Simulation summary

With optB86b-vdW, we obtain for MnNa2Ge2Se6 in #140 an E_f of -0.56 eV atom⁻¹.
Calculations on CrF3 in R-3c with BLYP yield an E_f of -2.81 eV atom⁻¹. Measurements on it find a formation enthalpy of -1159 kJ/mol (hexagonal, 298 K).
With LDA, we obtain for FeDyO3 in #62 an E_f of -2.76 eV atom⁻¹. Measurements on it find a formation enthalpy of -1379 kJ/mol, or -2.858 eV/atom (compiled experimental thermochemistry).
With B3LYP, we obtain for In2Ba2Se5 in #61 a calculated electronic band gap of 2.55 eV.
With r2SCAN0, we obtain for altaite (PbTe) a G (polycrystalline average) of 27.7 GPa, a polycrystalline Young's modulus E of 68.6 GPa, an isotropic Poisson's ratio of 0.240, an elastic modulus C11 of 119 GPa, an elastic modulus C12 of 6.4 GPa and an elastic modulus C13 of 6.4 GPa. In experiments on it, the shear modulus is 23.1 GPa, the Young's modulus is 54.1 GPa (300 K, from measured sound speeds, ultrasonic pulse-echo), the Poisson's ratio is 0.28 (rock salt, ultrasonic sound velocity), the C11 is 107.95 GPa (altaite, 298 K) and the C12 is 7.7 GPa (altaite, 298 K).
Calculations on wurtz-stannite GaCd2AgS4 with r2SCAN+D3 yield a lattice constant a of 8.129 Å, a unit cell dimension b of 6.887 Å and a unit-cell edge length c of 6.599 Å. As measured, it has a = 8.139, b = 6.939, c = 6.601 Å (293 K, diffraction, on the paper's own axes).
With PET-MAD (a learned potential that was trained on r2SCAN), at its own relaxed structure and not DFT's, we obtain for cubic Laves phase Al2Y an average volume per atom of 20.3 Å^3/atom.
Calculations on orthorhombic WBi2O6 in #29 with PBE0 yield a calculated electronic band gap of 4.29 eV.
With r2SCAN0, we obtain for ZnYCsSe3 in #63 a calculated electronic band gap of 4.08 eV. As measured, ZnYCsSe3 (Cmcm) has a band gap of 2.41 eV (orthorhombic, single crystal, (010) face).
Calculations on LiZnN in F-43m with LAK yield a calculated minimum direct band gap of 1.23 eV. When it is measured, the band gap is 1.98 eV (photoacoustic spectroscopy).
Calculations on fluorite-type CoSi2 with HSE06 yield a Debye temperature of 543 K. Experiment gives it a Debye temperature of 520 K (calorimetric, low-temperature specific heat).
Calculations on half-Heusler SnCoTi with BLYP yield an E_f of -0.28 eV atom⁻¹.
With LAK, we obtain for cubic BN an average volume per atom of 6.0 Å^3/atom. In the lab, it shows a volume of 5.91 Å³/atom (diffraction).
Calculations on γ-Ni31Si12 with revPBE yield an E_f of -0.47 eV atom⁻¹. As measured, it has a formation enthalpy of -1850 kJ/mol, or -0.4459 eV/atom.
With rVV10, we obtain for CsYHgSe3 in Cmcm a lattice constant a of 4.304 Å, a unit cell dimension b of 15.874 Å and a unit-cell edge length c of 11.187 Å. In the lab, it shows a = 4.223, b = 15.839, c = 10.997 Å (153 K, diffraction, on the paper's own axes).
Calculations on alpha-CaSiN2 with r2SCANh yield an E_f of -1.44 eV atom⁻¹.